r2SCAN meta-GGA run on tetragonal Cu4S3O in #121, under an applied pressure of 5 GPa finished: density of states within about 0.2 eV of the Fermi level = 0.410 states/eV per atom
HSEsol+SOC run on 2H-tantalum disulphide in #194, -1.5% strain applied along the [1-100] axis finished: density of states within about 0.2 eV of the Fermi level = 0.524 states/eV per atom
optB88-vdW run on rhombohedral strontium copper germanide Sr2Cu3Ge in #166 finished: density of states within about 0.2 eV of the Fermi level = 0.514 states/eV per atom
PET-MAD-S 1.6 (machine-learned potential) run on tetragonal yttrium indium nitride YIn4N5 in #119 (remark: without LO-TO splitting) finished: highest zone-center phonon frequency = 602 cm⁻¹
HSE06 hybrid DFT run on trigonal strontium calcium telluride Sr2CaTe3 in #164 finished: mean electron effective mass = 0.34 electron masses
PET-OMat-S (machine-learned potential) run on rhombohedral LaPt4Al3 intermetallic in #166 finished: volume = 18 Å³ per atom
r2SCAN meta-GGA run on hexagonal chromium disilicide (remark: without LO-TO splitting) finished: highest zone-center phonon frequency = 492 cm⁻¹ [lab value: highest zone-centre phonon 456 cm⁻¹ (single crystal, 295 K, circularly polarised Raman)]
HSE06 hybrid DFT run on rhombohedral yttrium zirconium phosphide YZrP2 in #166 (remark: without LO-TO splitting) finished: highest zone-center phonon frequency = 350 cm⁻¹
DFT-LDA run on Cs2SICl3Br2 in Fmm2 finished: formation energy = -1.3 eV per atom
HSE06 hybrid DFT run on cubic TiMoNiAl intermetallic in #216 finished: density of states within about 0.2 eV of the Fermi level = 1.073 states/eV per atom, mean Fermi velocity = 2.715 10⁵ m/s, shear modulus (Hill average) = 58.72 GPa, Young's modulus (Hill average) = 158.2 GPa, elastic constant C11 = 259.7 GPa, elastic constant C12 = 128.7 GPa
r2SCAN meta-GGA run on InAl2NP2 in I-4m2, -4.5% uniaxial strain along [001], other dimensions held finished: mean distance to the nearest neighbour = 2.176 Å, shortest distance from P to its first shell of neighbours = 2.298 Å, longest distance from P to its first shell of neighbours = 2.449 Å
DD-RSH-CAM run on chalcopyrite zinc silicon diphosphide in #122, +1% (001) biaxial strain finished: calculated smallest direct gap = 1.850 eV [lab value: unstrained ZnSiP2 (chalcopyrite, I-42d): smallest direct gap 2.98 eV (A transition, pseudodirect material)]
HSE06 hybrid DFT run on hexagonal yttrium palladium arsenide YPdAs in #187 finished: density of states within about 0.2 eV of the Fermi level = 0.284 states/eV per atom, mean Fermi velocity = 5.330 10⁵ m/s
HSE06 hybrid DFT run on YAu2Mg2 in I4/mmm finished: formation energy = -0.6 eV per atom
GGA-PBEsol run on MoP in P-6m2, +0.8% uniaxial strain along [1-100] finished: density of states within about 0.2 eV of the Fermi level = 0.395 states/eV per atom, mean Fermi velocity = 6.178 10⁵ m/s, energy relative to the unstrained cell = 0.750 meV/atom, uniaxial stress, positive in tension = 2.275 GPa
G0W0+BSE run on tetragonal AgTaF6 (silver hexafluorotantalate) in #132 finished: binding energy of the lowest direct exciton = 2.620 eV, energy of the lowest bright exciton = 6.466 eV, refractive index at 589 nm with excitons = 1.536
HSE06 hybrid DFT run on tetragonal Ru2AgGa4 intermetallic in #139 finished: elastic constant C33 = 261.3 GPa, elastic constant C44 = 78.85 GPa, Poisson's ratio (Hill average) = 0.345
r2SCAN meta-GGA run on CuInTe2 in I-42d, +3.6% shear strain between [110] and [001] finished: energy relative to the unstrained cell = 3.660 meV/atom, shear stress = 1.076 GPa
M06-2X run on tetragonal barium titanium selenide Ba3TiSe5 in #140 finished: calculated band gap = 3.9 eV
DFT-LDA run on trigonal tin scandium telluride Sn2Sc2Te5 in #164 finished: lowest optical phonon at the zone centre (negative if imaginary) = 34.84 cm⁻¹
GGA-PBEsol run on monoclinic Al4N3P in #6, +3% (001) biaxial strain finished: lowest optical phonon at the zone centre (negative if imaginary) = 161.4 cm⁻¹
r2SCAN meta-GGA run on monoclinic Ba2BiSbO2Te3 in #8 (remark: doubtful) finished: static dielectric constant = 63
r2SCAN meta-GGA run on tetragonal silver uranium oxide Ag2UO4 in #139 finished: density = 7.986 g/cm³, mean distance to the nearest neighbour = 2.067 Å, lattice constant a = 4.400 Å, lattice constant c = 11.12 Å, mean distance from the Ag site to its 9 nearest neighbours = 2.795 Å
r2SCAN meta-GGA run on hexagonal niobium molybdenum silicide NbMoSi in #189 finished: formation energy = -0.6 eV per atom
SG4 run on cubic barium zirconium oxide in #221, [110]–[001] shear strain: +3% finished: calculated smallest direct gap = 3.205 eV [lab value: unstrained BaZrO3 (cubic perovskite, Pm-3m): smallest direct gap 4.86 eV (UV-visible transmittance)]
GGA-PBEsol run on NaLuRuH6 in F-43m, +4.5% shear strain between [110] and [001] finished: energy relative to the unstrained cell = 2.901 meV/atom, shear stress = 2.323 GPa
r2SCAN meta-GGA run on cubic CrNi3 intermetallic in #221, lattice parameters set to CrIr3 values (remark: doubtful: the cells may be in different spin or electronic states, so their differences needn't come from the stated change) finished: net magnetic moment = 1.3 μB per atom
MACE-MPA-0 (machine-learned potential) run on Li2Tl2STe3 in C2, +0.5% biaxial strain in the (001) plane finished: lowest optical phonon at the zone centre (negative if imaginary) = 34.39 cm⁻¹
r2SCAN meta-GGA run on monoclinic barium bismuth tantalum oxide Ba2BiTaO6 in #12, +2% strain applied along the [001] axis finished: longest distance from O to its first shell of neighbours = 2.002 Å, mean transverse strain = -0.644 %
DFT-LDA run on trigonal ordered GeTe0.5Se1.5 in #164 finished: formation energy = -0.1 eV per atom
r2SCAN meta-GGA run on tetragonal PtAuAg2 intermetallic in #99 finished: density of states within about 0.2 eV of the Fermi level = 0.357 states/eV per atom, mean Fermi velocity = 9.138 10⁵ m/s, Drude plasma energy (mean over directions) = 7.229 eV, Drude plasma energy (in the basal plane) = 7.532 eV, Drude plasma energy (along c) = 6.582 eV, resistivity times mean free path, ρλ (mean over directions) = 9.364 10⁻¹⁶ Ω m²
GGA-PBEsol run on tetragonal Ti3Fe2Zn intermetallic in #123 finished: volume = 13 Å³ per atom